Computed values

When ScAuO2 (P63/mmc) is calculated with hybrid DFT (HSE06), the calculated smallest valence-to-conduction band gap at the same k-point is 3.092 eV.
We ran DFT (PBE) on ZrSiC2 (P3m1) and found that its calculated electronic band gap is 0.9 eV.
Experiment gives unstrained Na2S (Fm-3m) a volume of 23.39 Å³/atom (diffraction). When cubic Na₂S (biaxially strained by -1% in the (001) plane) is calculated with DFT (PBEsol), the atomic volume is 23 Å3/atom.
We ran DFT (r2SCAN) on CuCaSb (P6₃/mmc, no. 194) (remark: doubtful) and found that its average DOS within approximately ±0.2 eV of the Fermi level is 0.042 states/eV per atom.